Simulation summary

* WC-type MoP: revTPSS theoretical band gap 0.00 eV; vs experiment: band gap = 0 eV (a metal, no gap)
* β-Li3Sb, under uniaxial strain of +1.6% in the [110] direction, other dimensions fixed: GW (G0W0 from PBEsol) theoretical band gap 1.21 eV; vs experiment: unstrained Li3Sb (β, Fm-3m): band gap = 1.25 eV
* zinc-blende AlP [F-43m], at 6 GPa: DFT (PBE) theoretical band gap 1.46 eV; vs experiment: AlP (F-43m) at ambient pressure: band gap = 2.45 eV (300 K, indirect absorption edge)
* GaBP2 [P-4m2]: r2SCAN+D3(BJ) theoretical band gap 0.62 eV
* rock salt RbCl [Fm-3m, No. 225], P = 0.5 GPa: GW (G0W0 from LDA) theoretical band gap 7.91 eV; vs experiment: RbCl (NaCl structure, Fm-3m) at ambient pressure: band gap = 8.5 eV
* ScInN2 [I-42d]: GW (G0W0 from PBE) theoretical band gap 2.66 eV
* antifluorite Li2Te: HSE06@PBE theoretical band gap 3.12 eV
* B1 BaTe: PBE0@PBE theoretical band gap 2.85 eV
* AlB2-type TaB2 [P6/mmm], -3% biaxial strain in the (11-20) plane: DFT (PBEsol) theoretical band gap 0.00 eV; vs experiment: unstrained TaB2 (P6/mmm): band gap = 0 eV (metallic, no gap)
* rhombohedral InBP2 [R3m, No. 160]: DFT (PBE) theoretical band gap 0.00 eV
* hexagonal TiNb2CN2 [P-6m2, No. 187]: r2SCAN meta-GGA theoretical band gap 0.00 eV
* orthorhombic lithium palladium oxide (Li2PdO2) [Immm, No. 71], uniaxial strain ∥ [010]: -0.75%: PBE0@PBE theoretical band gap 3.82 eV